Calculated properties

r2SCAN meta-GGA run on tetragonal Sc2TcAu (#123) finished: bulk modulus = 125 GPa
r2SCAN+D4 run on Pt3Te (I4/mmm) finished: bulk modulus = 68 GPa
r2SCAN meta-GGA run on tetragonal Y5Pt4AuSnSb4 (#82) finished: magnetic moment = 0.0 μB per atom
r2SCAN+rVV10 run on cinnabar-type mercury selenide(0001) surface (#152) finished: surface energy = 0.4 J/m²
DD-r2SCANH run on Be6Al4Si8C11N4 (P3m1) finished: calculated band gap = 2.6 eV
r2SCAN meta-GGA run on tetragonal HZO (#115) (remark: without LO-TO splitting) finished: highest zone-center phonon = 660 cm⁻¹
Meep, on r2SCAN run on Sc3InO2 (Pmmn) finished: wire-grid extinction ratio at 365 nm = 18.1 dB, wire-grid transmittance at 365 nm = 62 %
r2SCAN+U run on NiHfSi2O7 (C2) finished: shear modulus = 75 GPa, Young's modulus = 196 GPa
HSE06 hybrid DFT run on Sr4PtBi2 (I-42d) finished: calculated band gap = 1.0 eV
HSE06 hybrid DFT run on tetragonal PtSnO4 (#113) finished: calculated least direct gap = 2.45 eV
r2SCAN+rVV10 run on Be3PoTe2 (P3m1), temperature: 300 finished: lattice thermal conductivity in its best direction at 300 K by the Boltzmann equation in r2SCAN = 49.51 W/(m K), mean lattice thermal conductivity with one isotope of each element at 300 K by the Boltzmann equation in r2SCAN = 58.08 W/(m K), share of the heat-carrying phonons' scattering that is by four-phonon collisions at 300 K by the Boltzmann equation in r2SCAN = 8.9 %, free path beyond which half of the heat is carried at 300 K by the Boltzmann equation in r2SCAN = 134.0 nm, lattice thermal conductivity along a at 300 K by the Boltzmann equation in r2SCAN = 49.51 W/(m K), lattice thermal conductivity along b at 300 K by the Boltzmann equation in r2SCAN = 49.51 W/(m K)
r2SCAN meta-GGA run on cubic Ir2Si(311) surface (#225) finished: surface energy = 2.4 J/m²
r2SCAN meta-GGA run on monoclinic trititanium pentoxide (#12) finished: calculated band gap = 0.0 eV; vs experiment: band gap 0.3 eV (single crystal, 295 K, onset of optical conductivity from polarized reflectivity)
DFT (PBEsol) run on Ta3Au4Cd3 (P4/mmm) finished: density = 15.40 g/cm³, energy above competing phases = 36 meV/atom, states at Fermi level = 0.44 per eV per atom
r2SCAN meta-GGA run on rhombohedral Rh8Zn3Si5(01-12) surface (#146) finished: surface energy = 1.6 J/m²
r2SCAN+U run on monazite cerium vanadate finished: bulk modulus = 106 GPa; vs experiment: CeVO4 (zircon, I41/amd): bulk modulus 125 GPa (powder, 300 K, high-pressure synchrotron XRD)
r2SCAN+rVV10 run on tetragonal Hf2Si3(118) surface (#119) finished: surface energy = 2.1 J/m²
r2SCAN+rVV10 run on cubic MgCdIn2 (#216) finished: magnetic moment = 0.0 μB per atom
an independent-particle absorption spectrum (r2SCAN+rVV10, shifted to HSE06's gap) run on monoclinic Ga4As4H4ICl3 (#6) finished: calculated height of the onset of absorption above the band gap = 0.44 eV, birefringence at 589 nm = 0.739, refractive index at 589 nm = 2.66
r2SCAN meta-GGA run on ZnAs2 (C2221) finished: density = 4.91 g/cm³, cohesive energy = 2.58 eV/atom; vs experiment: ZnAs2 (monoclinic, P21/c): density 4.94 g/cm³
r2SCAN meta-GGA run on hexagonal BaRu3Ge2 (#191) finished: shear modulus = 75 GPa, Young's modulus = 192 GPa
DFT (PBEsol) run on trigonal InMoN2 (#156) finished: shear modulus = 75 GPa, Young's modulus = 194 GPa
r2SCAN meta-GGA run on TiAl7 (P4/mmm), (113) surface finished: surface energy = 1.1 J/m²
r2SCANh run on orthorhombic Be2VN3 (#36) finished: calculated band gap = 2.8 eV
r2SCAN meta-GGA run on tetragonal LaBe2N2 (#140), spin-orbit: if heavy finished: phonon-limited resistivity at 300 K along the best direction in r2SCAN, with any correction for spin-orbit coupling = 38.05 μΩ cm, ratio of the highest to the lowest resistivity by direction in r2SCAN, with any correction for spin-orbit coupling = 1.38, phonon-limited resistivity at 77 K by Ziman's formula in r2SCAN, with any correction for spin-orbit coupling = 6.34 μΩ cm, rise of the phonon-limited resistivity with temperature at 300 K in r2SCAN, with any correction for spin-orbit coupling = 0.391 % per K, Drude lifetime of the electrons at 300 K in r2SCAN, with any correction for spin-orbit coupling = 5.5 fs, plasma energy in r2SCAN, with any correction for spin-orbit coupling = 4.62 eV
DD-r2SCANH with spin-orbit coupling run on Hf2TiO6 (Pbcn) finished: calculated band gap = 5.7 eV
r2SCAN meta-GGA run on tetragonal La2Cu3Ga5 (#99) finished: resistivity at 300 K of a square wire 8 nm wide in r2SCAN = 31.0 μΩ cm
r2SCAN meta-GGA run on trigonal TlCu3S2 (#164), temperature: 900, carriers: holes, doping: 19 finished: ratio of the best axis's peak power factor with holes at 900 K by AMSET to the worst axis's at that doping = 5.3, peak figure of merit with holes at 900 K for an assumed lattice = 0.67, holes' deformation potential = 0.7 eV, electronic permittivity, as AMSET was given it = 7.4, static permittivity, as AMSET was given it = 14.8, polar phonon's effective energy = 9 meV
r2SCAN meta-GGA run on β-manganese sulfide finished: shear modulus = 18 GPa, Young's modulus = 49 GPa
perturbation theory (r2SCAN) run on NbP2S8 (P-4n2) finished: electronic permittivity, as AMSET was given it = 4.9
r2SCANh run on orthorhombic GaSi4As (#19) finished: electronic permittivity = 10.89, lowest optical vibration at Γ = 57 cm⁻¹, highest vibration at Γ, with the longitudinal shift = 492 cm⁻¹
r2SCAN meta-GGA run on triclinic LiIn3AlGeSb3 (#1) finished: volume = 29 Å³ per atom